Simulation summary

| Crystal | Symmetry | Case | experiment | Functional | Calculated E_gap [eV] |
|---|---|---|---|---|---|
| BaBi4CaMg2 | #74 | - | - | optPBE-vdW | 0.00 |
| Br3KSr | #63 | - | - | HSE06 | 5.50 |
| Y2PtSi | P21/m | (001) surface, 21.9 Å film | - | HSEsol+SOC | 0.00 |
| indium(III) phosphide | - | thin (100)-oriented layer, about 14 Å thick, with N for the outermost P | - | HISS | 1.08 |
| rubidium copper trifluoride | #140 | (1 0 0) face, 11.8 Å film | - | PBEsol | 0.00 |
| As2Li4Sr | #166 | (11-20) face, 10.9 Å film | - | HISS | 1.81 |
| Au4BaLa | #191 | (11-20) face, 7.1 Å film | - | HSE06 | 0.00 |
| rubidium tetrathioarsenate | #217 | - | - | r²SCAN | 2.57 |
| Hf3Ge2 | P4/mbm | - | band gap = 0 eV (metallic, no gap) | r²SCAN | 0.00 |
| Mn2SiW | #225 | (1 1 0) face, 8.1 Å film | - | HISS | 0.00 |
| AuRuTa | #107 | (1 1 0) face, 11.7 Å film | - | HSE06 | 0.00 |
| BaPdRhSb2 | #129 | - | - | optB86b-vdW | 0.00 |